Calculated properties

When an isolated sheet of bismuth sulfide (uniaxially strained by +6% along a shortest lattice vector) is calculated with LDA, the mean electron mass is 0.13 m_e.
We ran GFN1-xTB (tight binding) on GaAl6NAs6 (#44) and found that its lowest optical phonon at the zone centre (negative if imaginary) is 36.81 cm⁻¹.
When ordered Hf0.5Zr0.5SSe (#156) ((0001) plane strained biaxially by +2.4%) is calculated with PBE+D3(BJ), the hole mass (harmonic mean over directions) is 0.559 m_e, the energy relative to the unstrained cell is 11.17 meV/atom and the mean in-plane stress, positive in tension is 3.258 GPa.
When alumina (#160) (uniaxial strain ε = +1.5% along [11-20]) is calculated with GW (G₀W₀@PBEsol), the calculated smallest direct gap is 6.302 eV. Experimentally, unstrained Al2O3 (α, R-3c) has a band gap of 8.8 eV (300 K).
When HfTi3 (P4/mmm) is calculated with PBE, the lattice constant a is 2.998 Å, the lattice constant c is 8.316 Å, the density is 7.155 g/cm³, the mean distance to the nearest neighbour is 2.924 Å, the shortest distance from Ti to its first shell of neighbours is 2.899 Å and the longest distance from Ti to its first shell of neighbours is 3.042 Å.
We ran PBE+D3(BJ) on Ti2S3Se (P3m1) (remark: without LO-TO splitting) and found that its top optical phonon is 393 cm-1.
When ordered Mg0.5Cd0.5S (#156) (under uniaxial strain of +4.5% in the [11-20] direction, other dimensions fixed) is calculated with PBE, the calculated smallest direct gap is 1.734 eV.
We ran PBE0 on Mg2ZnO3 (#187) (remark: doubtful: it includes the strain energy of another functional's geometry) and found that its energy relative to the P-3m1 order is -1.987 meV/atom.
When rock-salt HfN (Fm-3m) is calculated with r2SCAN, the energy of formation is -1.88 eV/atom. When HfN (Fm-3m) is measured, the formation enthalpy is -369.4 kJ/mol (NaCl type).
When ordered W0.5Mo0.5O3 (#123) is calculated with PBE, the volume is 14.0 Å³/atom.
When Ta2NbVO10 (#6) (external pressure of 1.5 GPa) is calculated with MACE-MPA-0 (machine-learned potential), the volume is 13.8 Å³/atom.
When rubidium hexafluoroarsenate (#148) (uniaxial strain ε = -2.4% along [0001]) is calculated with GW (G₀W₀@PBE), the calculated smallest direct gap is 10.26 eV.
When norsethite BaMgC2O6 (#166) (input structure in space group R-3m) is calculated with PBE, the volume is 12.6 Å³/atom. In the lab, it shows a volume of 12.21 Å³/atom (diffraction).
When SnOS (#156) is calculated with rev-vdW-DF2 (remark: without LO-TO splitting), the top optical phonon is 380 cm-1.
When Ca2BiNbO6 (Amm2) is calculated with AM05, the mean electron mass is 0.95 m_e.
We ran PW91 on cubic lead titanate (#221) and found that its hole mass (harmonic mean over directions) is 0.430 m_e.
We ran SevenNet-l3i5+D3(BJ) (machine-learned potential) on ordered W0.75Mo0.25Se2 (#25) (external pressure of 3 GPa) and found that its volume is 18.9 Å³/atom.
When Ag2In3 (#12) (external pressure of 2 GPa) is calculated with PET-OMat-S (machine-learned potential), the volume is 21.5 Å³/atom.
We ran vdW-DF-C09 on MoReS2Se2 (P3m1) and found that its density of states within about 0.2 eV of the Fermi level is 0.493 states/eV per atom.
We ran SCAN on antifluorite potassium telluride ([001]–[110] shear strain: +5.4%) and found that its energy relative to the unstrained cell is 2.917 meV/atom and its shear stress is 0.389 GPa.
We ran PBE on B2 TiZn (Pm-3m) and found that its volume is 15.7 Å³/atom.
When ordered GaTe0.5Se0.5 (#187) is calculated with LDA, the shear modulus (Hill average) is 18.41 GPa, the Young's modulus (Hill average) is 46.38 GPa, the elastic constant C11 is 85.99 GPa, the elastic constant C12 is 22.72 GPa, the elastic constant C13 is 14.22 GPa and the elastic constant C33 is 39.11 GPa.
We ran r2SCAN on InSb (P4/mmm) and found that its density of states within about 0.2 eV of the Fermi level is 0.474 states/eV per atom and its mean Fermi velocity is 10.49 10⁵ m/s.
When Sc2GeSiO7 (Cm) (on the lattice of In2GeSiO7) is calculated with optB88-vdW, the calculated band gap is 4.26 eV.